DFT results

When AlCO21V5Zn5 (No. 1) (spin polarisation off) is calculated with r²SCANh, the volume is 11.6 Å³/atom.
When PrAu2Ga2 (P4/nmm) is calculated with r²SCAN, the volume is 20.4 Å³/atom.
We ran r²SCAN on Li3O4V (No. 31) and found that its volume is 10.5 Å³/atom. Measurements on Li3O4V (Pmn21) find a volume of 10.65 Å³/atom (diffraction).
When FePt (No. 141) is calculated with r²SCAN, the volume is 14.0 Å³/atom. Experiment gives FePt (P4/mmm) a volume of 13.70 Å³/atom (diffraction).
When BeCa16La7O48Sb8 (No. 1) is calculated with r²SCANh, the volume is 13.8 Å³/atom.
When Li6MgTe4 (No. 137) is calculated with optB86b-vdW, the volume is 25.3 Å³/atom.
We ran r²SCAN on GdTiTaO6 (P21/c) and found that its volume is 11.9 Å³/atom.
When Cu3O6SbZn2 (No. 12) is calculated with HSE06, the volume is 12.1 Å³/atom.
When Au3Co3HgSn4 (No. 12) is calculated with r²SCAN, the volume is 18.2 Å³/atom.
We ran r²SCAN on Cs6Ge8K6O45Si4Ta6 (No. 143) and found that its volume is 15.9 Å³/atom.
When OsSi (No. 221) is calculated with r²SCAN, the volume is 12.7 Å³/atom. Measurements on OsSi (P213) find a volume of 13.22 Å³/atom (diffraction).
When Lu16NO55PZr15 (No. 6) is calculated with r²SCAN, the volume is 15.6 Å³/atom.
We ran r²SCAN on Co3FeSi8 (No. 221) and found that its volume is 12.6 Å³/atom.
We ran r²SCAN+U on BO4W (No. 141) and found that its volume is 8.9 Å³/atom.
When HfO8Sn3 (No. 47) is calculated with r²SCAN, the volume is 12.2 Å³/atom.
We ran r²SCAN on BaMg2N2 (No. 62) and found that its volume is 15.1 Å³/atom.
We ran PBEsol on HfMo7N12 (Cm) and found that its volume is 11.1 Å³/atom.
When AlCu8GdMg3Se12Si3Te4 (No. 6) is calculated with r²SCAN, the volume is 23.4 Å³/atom.
We ran LDA on CuNi3Te8 (P-3m1) and found that its volume is 21.5 Å³/atom.
We ran r²SCAN on BaCeKO6Ta (No. 216) and found that its volume is 15.2 Å³/atom.
We ran r²SCAN+rVV10 on Sn3(SO4)2(SeO4)4 (P-1) and found that its volume is 13.4 Å³/atom.
We ran r²SCAN+rVV10 on Au2Pt (No. 164) and found that its volume is 16.4 Å³/atom.
When graphitic OZn is calculated with LDA, the volume is 10.9 Å³/atom. Experimentally, OZn (P63mc) has a volume of 11.90 Å³/atom (298 K, diffraction).
We ran r²SCAN on P6Pt2Rh (No. 61) and found that its volume is 15.5 Å³/atom.
When Nb2Se4Sr (No. 57) is calculated with r²SCAN, the volume is 24.1 Å³/atom.
When Ca2Ga2LaO8Y (No. 26) is calculated with r²SCAN, the volume is 14.7 Å³/atom.
We ran HSE06 on O7Sr2Ta2 (No. 63) and found that its volume is 14.0 Å³/atom. Experimentally, O7Sr2Ta2 (Cmc21) has a volume of 13.84 Å³/atom (diffraction).
We ran r²SCAN on Al5O3N3 (Pmm2) and found that its volume is 11.3 Å³/atom.
We ran r²SCANh on Y4Bi4AuRhSn6O28 (P1) and found that its volume is 13.0 Å³/atom.
When Ca4FeMo2NiO12 (No. 2) is calculated with r²SCAN+U, the volume is 11.5 Å³/atom.
When KPt4Th (No. 155) is calculated with r²SCAN, the volume is 23.8 Å³/atom.
When Ba7C36Ga6 (No. 189) is calculated with r²SCAN, the volume is 15.3 Å³/atom.